DFT-LDA predicts that the (010) surface of PdSe2 in Pa-3 (9.4 Å film) has a work function of 5.13 eV. As measured, PdSe2 (puckered pentagonal layered, Pbca) has a work function of 4.88 eV (film, 20 layers, Kelvin probe force microscopy).
PET-OMat-S (machine-learned potential) gives the (100) facet of HfTiSi2 in Pmn21 (5.5 Å thick layer) a surface energy of 1.82 J/m².
DFT-LDA gives the (110) facet of B2 ZrRu in Pm-3m (9.1 Å thick layer) (remark: doubtful: it includes the strain energy of another functional's geometry) a surface energy of 2.45 J/m².
DFT-LDA gives neutral hydrogen in an interstitial position in rock-salt CsF (32-atom simulation cell, F-rich chemical potentials) (remark: doubtful: it includes the strain energy of another functional's geometry) a formation energy of 2.53 eV.
PET-OMat-S (machine-learned potential) predicts that Ru2CoPtAl4 in P4/mmm has a bulk modulus of 185 GPa.
RPBE predicts that TaNb3N4 in C2 has an energy of mixing from NbN and TaN in the I41md structure of -2.954 meV/atom.
DFT (PBEsol) predicts that the (11-20) surface of PbSnSe2 in R-3m (6.4 Å film) has a work function of 4.18 eV.
r2SCAN meta-GGA predicts that FeNiB in Fmmm has a computed band gap of 0.00 eV.
PBEsol+D3(BJ) gives the (001) facet of alpha-MgH2 (13.5 Å thick layer) (remark: doubtful: it includes the strain energy of another functional's geometry) a surface energy of 1.02 J/m².
DFT (PBE) gives the (110) facet of chalcopyrite MgSiN2 (4.9 Å thick layer) a computed smallest direct gap of 2.229 eV. Experiment gives MgSiN2 (Pna21) a smallest direct gap of 6.35 eV (film, optical transmittance).
r²SCAN+SOC gives the (100) facet of VWMoSi6 in Fmm2 (9.1 Å thick layer) a density of states within about 0.2 eV of the Fermi level of 0.619 states/eV per atom.
DFT (PBEsol) predicts that spinel CdIn2O4 in Fd-3m has a volume of 13.9 Å³ per atom. Experimentally, it has a volume of 13.75 Å³/atom (diffraction).
r2SCAN meta-GGA gives HfZrTi2Ge2Si6 in C2 a mean distance from Hf to its 10 nearest neighbours of 2.773 Å and a mean distance from Zr to its 10 nearest neighbours of 2.787 Å.
r2SCAN meta-GGA predicts that a neutral germanium-site vacancy (site 8 of 9) in SnGe3 in Cm (24-atom simulation cell, Sn-rich chemical potentials) (remark: doubtful: it includes the strain energy of another functional's geometry) has a formation energy of 2.45 eV.
r2SCAN meta-GGA gives TiCoGe in P-62m a density of states within about 0.4 eV of the Fermi level of 0.629 states/eV per atom, a spin polarisation near the Fermi level of 9.16 % and a largest spin moment on one atom of 0.482 μB.
HSE06 hybrid DFT predicts that tellurium replacing bromine in a sheet of AuBr (dopant: Te, 12.5%) (remark: doubtful) has an ionization potential of 5.63 eV.
DFT (PBEsol) predicts that zirconium replacing niobium in pyrochlore Ca2Nb2O7 (site fraction 1/8) (remark: doubtful) has a net spin moment of the cell of 1 μB.
rVV10 gives Cl substituting for Se (next to 3 Nb) in NbWSe4 in P-6m2 (1 in 16) a density of states within about 0.4 eV of the Fermi level of 0.315 states/eV per atom.
PBE0@PBE gives an ultrathin sheet of WTe2 in R3m (number of layers: 3) a computed smallest direct gap of 2.052 eV.
HSE06 hybrid DFT gives a sheet of As2Se3 in C2/m (3 layers) an electron affinity of 4.33 eV.
r2SCAN meta-GGA predicts that the (110) facet of L10 PdAu (10.0 Å thick layer) has a work function of 5.33 eV.
DFT-LDA gives YGaO3 in R3c a hole mass (harmonic mean over directions) of 2.370 m_e, a shear modulus (Hill average) of 73.24 GPa, a Young's modulus (Hill average) of 190.8 GPa, a highest zone-centre vibration of the computed cell of 691.3 cm⁻¹, a Poisson's ratio (Hill average) of 0.302 and a longitudinal speed of sound in a polycrystal of 6.425 km/s.
DFT-LDA gives MnZnSe2 in P3m1 a largest spin moment on one atom of 4.716 μB.
HSE06@PBE gives the (001) facet of HfGeO4 in I41/a (5.2 Å thick layer) an electron affinity of 3.43 eV.